Simulation summary

lithium aluminum silicide (LiAlSi) (space group P4/nmm); PBE; mean atomic volume 18 Å³ per atom [measured: LiAlSi (F-43m): volume 17.38 Å³/atom (diffraction)]
Tb-Bi compound TbBi (space group Fm-3m); r²SCAN+rVV10; mean atomic volume 31 Å³ per atom [measured: volume 30.96 Å³/atom (diffraction)]
potassium lutetium fluoride (KLu2F7) (space group Cmmm); r2SCAN; mean atomic volume 16 Å³ per atom
Nb-Pd compound NbPd (space group P4/mmm); r2SCAN; mean atomic volume 16 Å³ per atom
LiSrAuBiAs (space group P4/nmm); PBE; mean atomic volume 25 Å³ per atom
Bi2Si2O7 (space group C2/m); BEEF-vdW; mean atomic volume 15 Å³ per atom
CsPb2S2F (space group Cm); r2SCAN; mean atomic volume 28 Å³ per atom
cobalt nickel beryllium silicide (CoNiBeSi) (space group P4/nmm); r2SCAN; mean atomic volume 10 Å³ per atom
LiZnSiPN4 (space group I-4); r²SCAN+rVV10; mean atomic volume 10 Å³ per atom
Ti2O4·3H2O (space group C2); r²SCAN+rVV10; mean atomic volume 8 Å³ per atom
potassium tantalum oxide (K2Ta2O5) (space group P42/mmc); r2SCAN; mean atomic volume 14 Å³ per atom
α′-Ga2S3 (space group Cc); r2SCAN; mean atomic volume 22 Å³ per atom [measured: volume 21.34 Å³/atom (294 K, diffraction)]